Calculated properties

Calculations on trigonal manganese(III) bromide (space group No. 144) with r²SCAN+rVV10 yield a V/N of 26.6 Å3/atom.
With r²SCAN, we obtain for SrCu2As2 (space group I4/mmm) a V/N of 19.0 Å3/atom.
Calculations on SrCa7Pd2 (space group C2/m) with r²SCAN yield a V/N of 35.2 Å3/atom.
With r²SCAN, we obtain for β-AuCd a V/N of 18.8 Å3/atom. As measured, it has a volume of 18.30 Å³/atom (diffraction).
With r²SCAN+U, we obtain for LiNi2FeO4 (space group I4/mmm) a V/N of 9.0 Å3/atom.
With GGA-PBEsol, we obtain for tetragonal LaSn$_{2}$Zn$_{2}$ (space group No. 139) a V/N of 22.8 Å3/atom.
Calculations on rhombohedral H$_{3}$Li$_{2}$Pd (space group No. 166) with r²SCAN yield a V/N of 8.6 Å3/atom.
With HSE06+D3, we obtain for tetragonal AsMgScSe (space group No. 123) a V/N of 19.6 Å3/atom.
Calculations on monoclinic AgWO$_{3}$(OH)·H$_{2}$O (space group No. 4) with r²SCAN+rVV10 yield a V/N of 10.3 Å3/atom.
Calculations on trigonal Al$_{16}$N$_{17}$Ti$_{28}$ (space group No. 156) with r²SCAN yield a V/N of 12.8 Å3/atom.
Calculations on monoclinic rubidium germanium triiodide (space group No. 9) with r²SCAN+rVV10 yield a V/N of 39.2 Å3/atom. As measured, RbGeI3 (Pm-3m) has a volume of 43.07 Å³/atom (diffraction).
Calculations on hexagonal Ba$_{5}$Ga (space group No. 189) with r²SCAN yield a V/N of 49.9 Å3/atom.
With r²SCAN+rVV10, we obtain for rhombohedral AgBiSn$_{3}$Te$_{5}$ (space group No. 160) a V/N of 30.8 Å3/atom.
With r²SCAN+rVV10, we obtain for triclinic CsSe$_{6}$Ta$_{2}$Tl (space group No. 1) a V/N of 28.6 Å3/atom.
With HSE, we obtain for orthorhombic AsK$_{2}$Na (space group No. 63) a V/N of 34.3 Å3/atom.
With r²SCAN, we obtain for orthorhombic titanium(IV) oxide (space group No. 65) a V/N of 10.9 Å3/atom. As measured, TiO2 (P42/mnm) has a volume of 10.41 Å³/atom (diffraction).